[optB88-vdW] thorium tritelluride (Cmcm, orthorhombic): mean atomic volume = 33 A^3/atom
[r²SCAN+rVV10] defect stannite zinc indium selenide (I-42m, tetragonal): mean atomic volume = 27 A^3/atom; vs experimental value: ZnIn2Se4 (I-4): volume = 26.60 Å³/atom (diffraction)
[r²SCAN+D4] Ge2Te3Br4 (P-3m1, trigonal): mean atomic volume = 32 A^3/atom
[DFT (r2SCAN)] barium metatantalate (Pbam, orthorhombic): mean atomic volume = 14 A^3/atom
[DFT (r2SCAN)] SnTh2 (P6_3/mmc, hexagonal): mean atomic volume = 30 A^3/atom
[DFT (r2SCAN)] LaRe4Ge2 (P42/mnm): mean atomic volume = 17 A^3/atom
[DFT (r2SCAN)] MnAl2 (I4/mmm): mean atomic volume = 14 A^3/atom
[DFT (r2SCAN)] SnCuMg (P4/nmm, tetragonal): mean atomic volume = 19 A^3/atom; vs experimental value: SnCuMg (F-43m): volume = 20.09 Å³/atom (diffraction)
[DFT (PBEsol)] NbTaBaO6 (P6_3, hexagonal): mean atomic volume = 15 A^3/atom
[r²SCAN+rVV10] PbAlO2H2F3 (P-1, triclinic): mean atomic volume = 11 A^3/atom; vs experimental value: volume = 11.03 Å³/atom (diffraction)
[DFT (r2SCAN)] HfCaLi2O4 (I-4m2, tetragonal): mean atomic volume = 12 A^3/atom
[DFT (r2SCAN)] ScN6 (P6_3/m, hexagonal): mean atomic volume = 15 A^3/atom
[DFT (r2SCAN)] thiospinel CuTi2S4 (Fd-3m): mean atomic volume = 18 A^3/atom; vs experimental value: volume = 17.89 Å³/atom (293 K, diffraction)
[hybrid DFT (HSE06)] chalcopyrite magnesium silicon nitride (I-42d, tetragonal): mean atomic volume = 11 A^3/atom
[r²SCAN+rVV10] SnCaRb2F6 (Fm-3m, cubic): mean atomic volume = 19 A^3/atom
[r²SCAN+D4] P2SBr2 (P2/c): mean atomic volume = 33 A^3/atom
[DFT (r2SCAN)] ZnCsSb2 (P2_1/c, monoclinic): mean atomic volume = 38 A^3/atom
[DFT (r2SCAN)] Cd2Pd2Sr (P4/nmm, tetragonal): mean atomic volume = 23 A^3/atom
[vdW-DF3-opt2] Ca3SrBr4F4 (P4mm, tetragonal): mean atomic volume = 20 A^3/atom
[DFT (r2SCAN)] Cr3Mn2ZnSi9 (I4mm): mean atomic volume = 12 A^3/atom
[vdW-DF3-opt2] NbS2Cl2 (C2/m, monoclinic): mean atomic volume = 21 A^3/atom; vs experimental value: volume = 21.75 Å³/atom (diffraction)
[DFT (PBE)] Sn2Mg2Li (I4/mmm, tetragonal): mean atomic volume = 23 A^3/atom
[DFT (r2SCAN)] α-lithium amide: mean atomic volume = 8 A^3/atom; vs experimental value: volume = 8.15 Å³/atom (diffraction)
[DFT (r2SCAN)] Eu2BaSiO5 (I4/mcm, tetragonal): mean atomic volume = 15 A^3/atom
[DFT (r2SCAN)] Co2ScB2 (I4/mmm, tetragonal): mean atomic volume = 10 A^3/atom
[DFT (r2SCAN)] 2H-LiTaSe2 (P63/mmc): mean atomic volume = 18 A^3/atom
[DFT (r2SCAN)] mullite-type PbAlO4B: mean atomic volume = 12 A^3/atom; vs experimental value: volume = 11.33 Å³/atom (diffraction)
[DFT (r2SCAN)] HfPbSe3 (Cmcm, orthorhombic): mean atomic volume = 26 A^3/atom
[r²SCAN+rVV10] RaBe2Cl6 (P-1): mean atomic volume = 23 A^3/atom
[rev-vdW-DF2] Sb4Te2S (R-3m, rhombohedral): mean atomic volume = 30 A^3/atom
[DFT (r2SCAN)] Be6NbO10B (P2, monoclinic): mean atomic volume = 9 A^3/atom
[DFT (r2SCAN)] CuMgGe (P4/nmm, tetragonal): mean atomic volume = 16 A^3/atom